DFT results

[PET-OMAD-S+D3(BJ) (machine-learned potential)] In4Al2B2Sb3As5 [P1]: lowest zone-center optical phonon frequency (negative if imaginary) = 36.19 cm⁻¹
[DFT-PBE] Hg₂ZnTe₃ [C2, monoclinic], +2% biaxial strain in the (001) plane: E_strained − E_unstrained = 2.625 meV per atom, average in-plane stress (tensile positive) = 0.664 GPa
[DFT-PBEsol] wurtzite boron nitride, +1.5% biaxial strain in the (0001) plane, other dimensions held: lowest zone-center optical phonon frequency (negative if imaginary) = 466.9 cm⁻¹, relative permittivity εr (electronic contribution, averaged over directions) = 4.601 [measured: unstrained BN (phase not stated): electronic permittivity 4.5]
[rev-vdW-DF2] nickelous oxide [P4/nmm, tetragonal]: ρ = 5.973 g/cc, mean NN distance = 1.901 Å, unit-cell edge length a = 3.718 Å, c = 3.003 Å, mean Ni-site bond distance (CN = 4) = 1.901 Å [measured: NiO (Fm-3m): density 6.8 g/cm³ (crystallised)]
[DFT-PBEsol] BeS₂ [Cccm, orthorhombic], +1.5% biaxial strain in the (001) plane: maximum distance from S to its first-shell neighbors = 2.114 Å, out-of-plane strain normal to (001) = -1.029 %
[PBE+D3(BJ)] Cd6S3SeTe2 [P3m1] (remark: doubtful: the gap is so narrow that the bands may be crossed or inverted): computed minimum direct energy gap = 0.046 eV
[rev-vdW-DF2] Pt4S3Se4Te [Pm], -1% biaxial strain in the (001) plane: unit-cell edge length a = 7.268 Å, unit-cell parameter b = 3.644 Å, c = 9.645 Å, ρ = 8.584 g/cc, mean NN distance = 2.388 Å, minimum first-shell distance around Te = 2.591 Å
[DFT-r2SCAN] Si5GeN8 [Pm], +1.5% biaxial strain in the (001) plane: unit-cell edge length a = 7.774 Å, unit-cell parameter b = 2.978 Å, c = 7.652 Å, ρ = 3.536 g/cc, mean NN distance = 1.742 Å, minimum first-shell distance around Ge = 1.806 Å
[DFT-PBEsol] KMgAs [P4/nmm, tetragonal]: formation energy = -0.68 eV per atom
[DFT-PBEsol] zirconium(IV) oxide [Pca2₁, orthorhombic], +1% biaxial strain in the (001) plane: mean atomic volume = 11.4 Å³ per atom [measured: unstrained ZrO2 (Pca21): volume 11.28 Å³/atom (diffraction)]
[MACE-MPA-0 (machine-learned potential)] Li₄Fe₄As₃Bi [P4mm, tetragonal]: elastic stiffness coefficient c44 = 22.99 GPa
[r2SCAN0] tetragonal lead(II) titanate, +1% biaxial strain in the (110) plane: computed band gap = 3.95 eV
[DFT-PBE] ordered In₀.₆Al₀.₄P [R3m, rhombohedral], -1.2% biaxial strain in the (0001) plane: reciprocal of the direction-averaged inverse hole effective mass = 0.237 m0, E_strained − E_unstrained = 3.271 meV per atom, average in-plane stress (tensile positive) = -1.824 GPa
[HSEsol] LaAgTa₂O₇ [I4̄m2, tetragonal], -2% uniaxial strain along [110]: computed minimum direct energy gap = 2.680 eV
[PBE0] KLaTi₂O₆ [Pmm2, orthorhombic]: computed band gap = 4.08 eV
[DFT (LDA)] ordered Hf₀.₅Zr₀.₅O₂ [P4/mmm, tetragonal]: computed minimum direct energy gap = 3.331 eV
[rev-vdW-DF2] GeSc2Se4, sheet, -1.5% biaxial strain in its plane (remark: doubtful): valence band maximum below the vacuum level = 5.35 eV
[rSCAN] MgZn2O3 [P3m1]: mean atomic volume = 11.8 Å³ per atom
[DFT-r2SCAN] AuAgIn₃ [C2, monoclinic]: average first-shell bond length around the In site = 2.931 Å
[GLLB-SC] ordered In₀.₅Ga₀.₅N [P3m1, trigonal], -2.4% biaxial strain in the (0001) plane: computed minimum direct energy gap = 0.798 eV [measured: In0.5Ga0.5N (alloy, wurtzite, P63mc): band gap 1.75 eV (film, 295 K, optical absorption)]
[RPBE] Al₃PAs₂ [I4̄m2, tetragonal], -2.25% uniaxial strain along [100]: mean atomic volume = 22.8 Å³ per atom
[DFT-PBEsol] InGa3Al2Sb6 [P3m1]: formation energy = -0.10 eV per atom
[DFT-PBEsol] tin(IV) oxide [P6₂22, hexagonal], at 6 GPa (remark: doubtful: it relaxed to a cell whose proportions differ from the given one's by over 8%): computed band gap = 1.30 eV [measured: SnO2 (rutile, P42/mnm) at ambient pressure: band gap 3.7 eV (0 K)]
[HSE06@PBE] ordered Sn₀.₅Ge₀.₅O₂ [Cmmm, orthorhombic], +0.5% uniaxial strain along [100]: computed band gap = 2.31 eV